DFT results

C1 Ta1 Ti1 in P3m1 by PET-OMAD-S (machine-learned potential) → volume per atom 13.2 Å3/atom
MgZnSe2 in P3m1, -0.5% biaxial strain in the (0001) plane by revTPSS → volume per atom 24.4 Å3/atom
C in R$\bar{3}$m by optB88-vdW → volume per atom 9.1 Å3/atom [measured: C (Fd-3m): volume 5.67 Å³/atom (diffraction)]
face-centered cubic Au, under 6 GPa by PET-OMAD-S (machine-learned potential) → volume per atom 16.4 Å3/atom [measured: Au (Fm-3m) at ambient pressure: volume 16.96 Å³/atom (diffraction)]
2H-Ag, under biaxial strain of +1% in the (0001) plane by DFT-PBE → volume per atom 18.1 Å3/atom [measured: unstrained Ag (P63/mmc): volume 17.81 Å³/atom (diffraction)]
C1 Si2 Sn1 in Fmm2, uniaxially strained by +2% along [001] by rev-vdW-DF2 → volume per atom 19.4 Å3/atom
Al1 B1 N2 in R$\bar{3}$m by DFT-PBEsol → volume per atom 6.8 Å3/atom
IrCuAl3 in P3m1 by PET-OMat-S (machine-learned potential) → volume per atom 15.6 Å3/atom
bcc Nb, under biaxial strain of -1.5% in the (001) plane by DFT (LDA) → volume per atom 17.0 Å3/atom [measured: unstrained Nb (Im-3m): volume 18.07 Å³/atom (diffraction)]
WMo in Cmmm by DFT (LDA) → volume per atom 15.3 Å3/atom
Cd4 S3 Se1 in P$\bar{4}$3m by DFT-PBEsol → volume per atom 25.6 Å3/atom
Be1 Hf3 in P6$_{3}$/mmc by DFT-PBEsol → volume per atom 18.2 Å3/atom
antifluorite Ir$_{2}$P by SevenNet-0 (machine-learned potential) → volume per atom 14.6 Å3/atom [measured: volume 14.19 Å³/atom (diffraction)]
osbornite (TiN), under 3 GPa by DFT (r2SCAN) → volume per atom 9.4 Å3/atom [measured: TiN (Fm-3m) at ambient pressure: volume 9.51 Å³/atom (diffraction)]
Hf2 N3 V1 in P$\bar{3}$m1 by DFT-PBEsol (remark: doubtful) → volume per atom 10.4 Å3/atom
zinc-blende ZnS in F-43m by MACE-MPA-0 (machine-learned potential) → volume per atom 20.2 Å3/atom [measured: volume 19.09 Å³/atom (diffraction)]
rocksalt PbSe in Fm$\bar{3}$m, uniaxially strained by -2% along [001] by DFT-PBEsol → volume per atom 27.9 Å3/atom [measured: unstrained PbSe (Fm-3m): volume 28.67 Å³/atom (298 K, diffraction)]
As1 Ga3 P2 in P3m1 by DFT-PBEsol → volume per atom 20.9 Å3/atom
antiperovskite Ca$_{3}$NBi by DFT-PBEsol → volume per atom 22.8 Å3/atom [measured: volume 23.36 Å³/atom (diffraction)]
In2GaAlAs4 in P-42m by DFT-PBEsol → volume per atom 25.4 Å3/atom
In1 Te1 in Fm$\bar{3}$m, under 6 GPa by DFT-PBE → volume per atom 28.1 Å3/atom [measured: In1 Te1 (Fm-3m) at ambient pressure: volume 29.22 Å³/atom (diffraction)]
I1 Na1 in Fm$\bar{3}$m by PET-OMAD-S (machine-learned potential) → volume per atom 32.9 Å3/atom [measured: volume 33.90 Å³/atom (diffraction)]
ZB GaAs, under 8 GPa by DFT (r2SCAN) → volume per atom 20.8 Å3/atom [measured: GaAs (F-43m) at ambient pressure: volume 22.59 Å³/atom (diffraction)]
rocksalt TiC in Fm$\bar{3}$m by optB88-vdW → volume per atom 10.2 Å3/atom [measured: volume 10.13 Å³/atom (diffraction)]